Calculations on Zr2Sn (I4/mmm, No. 139) (fixed Ta2Sn cell) with PBEsol yield a computed energy gap of 0.00 eV.
With HSE06, we obtain for CaHfF6 (Fm-3m) a computed energy gap of 9.53 eV.
With HISS+SOC, we obtain for In5As4Sb (I-4m2, No. 119) (uniaxial strain ε = +2.4% along [001]) a computed energy gap of 0.30 eV.
Calculations on AgMn2InTe4 (I-42m) (-1.5% biaxial strain in the (001) plane) with HSE06 yield a computed energy gap of 2.07 eV.
With LDA (VWN), we obtain for YBiO2I2 (P4mm, No. 99) a computed energy gap of 1.67 eV.
With HSE06, we obtain for InGaAl3N5 (R3m, No. 160) a computed energy gap of 2.26 eV.
Calculations on MoP (P-6m2) (+0.8% uniaxial strain along [1-100]) with OFR2 yield a computed energy gap of 0.00 eV. When unstrained MoP (P-6m2) is measured, the band gap is 0 eV (a metal, no gap).
Calculations on La2TlO4F (C2/m, No. 12) with B3PW91 yield a computed energy gap of 3.21 eV.
With HSE06, we obtain for ZnCdSe2 (Pmc21, No. 26) a computed energy gap of 1.83 eV. When ZnCdSe2 (alloy, F-43m) is measured, the band gap is 2.1 eV (experimental value quoted from Adachi's 2009 compilation).
With revPBE0, we obtain for HgCd2S3 (I-4m2, No. 119) a computed energy gap of 2.17 eV.
With LC-ωPBE+SOC, we obtain for HfTiN2S (I4mm, No. 107) (-0.5% equibiaxial strain in (001)) a computed energy gap of 6.52 eV.
With r2SCAN, we obtain for Pb3Sn2Se4Te (R3m, No. 160) ([0001], [1-100] shear strain component = +4.5%) a computed energy gap of 0.35 eV.
Calculations on SrSe (Fm-3m, No. 225) (fixed BaSe cell) with GW (G₀W₀@LDA) yield a computed energy gap of 3.29 eV. In experiments on unstrained SrSe (NaCl type, Fm-3m), the band gap is 3.81 eV (single crystal, 2 K, indirect, X conduction band to Gamma valence band).
With HSE12s, we obtain for C (Fd-3m, No. 227) (uniaxial strain ε = -1.2% along [111]) a computed energy gap of 5.37 eV. When unstrained C (diamond, Fd-3m) is measured, the band gap is 5.4 eV (300 K).
Calculations on AlN (P42/mnm, No. 136) with DD-RSH-CAM yield a computed energy gap of 6.03 eV. In the lab, AlN (adamantine, P63mc) shows a band gap of 6.2 eV (300 K).
Calculations on SrCaAu2Zn2 (P-3m1, No. 164) with LDA yield a computed energy gap of 0.00 eV.